Calculated properties

Task: estimate the vdW-DF2 result for CoCu3 [R-3m] (-4.5% biaxial strain in the (11-20) plane, other dimensions held).
Answer: net magnetic moment μ 0.39 Bohr magnetons per atom

Task: estimate the r2SCAN result for ScF3 [P-3m1, #164].
Answer: volume per atom 12.0 Å³/atom
In the lab, ScF3 (Pm-3m) shows a volume of 16.15 Å³/atom (300 K, diffraction).

Q: What does PBEsol give for Ge5S2Se3 [Immm, #71] (under 0.5 GPa)?
A: The volume per atom is 20.3 Å³/atom.

Q: What does PBE give for InGaS3 [C2/m, #12] (+2% isotropic strain within the (100) plane)?
A: The volume per atom is 22.8 Å³/atom.

Q: What does PBE give for Pb2InTaO6 [P4/mmm] (remark: doubtful)?
A: The hole conductivity effective mass (directional harmonic mean) is 0.713 mₑ.

Q: What does r2SCAN give for Cs2Pb2Br3I3 [Pmmm, #47] (under 2 GPa)?
A: The computed direct band gap is 1.292 eV.
When Cs2Pb2Br3I3 (alloy, Pnma) is measured, the band gap is 2.17 eV (film, 295 K, optical absorption).

Task: estimate the GW (G0W0 from PBE) result for Ga6PAs5 [Cm].
Answer: computed direct band gap 1.119 eV

Q: What does r2SCAN give for Li2ThN2 [P-3, #147] (under 3 GPa)?
A: The volume per atom is 12.7 Å³/atom.
Measurements on Li2ThN2 (P-3) at ambient pressure find a volume of 13.11 Å³/atom (diffraction).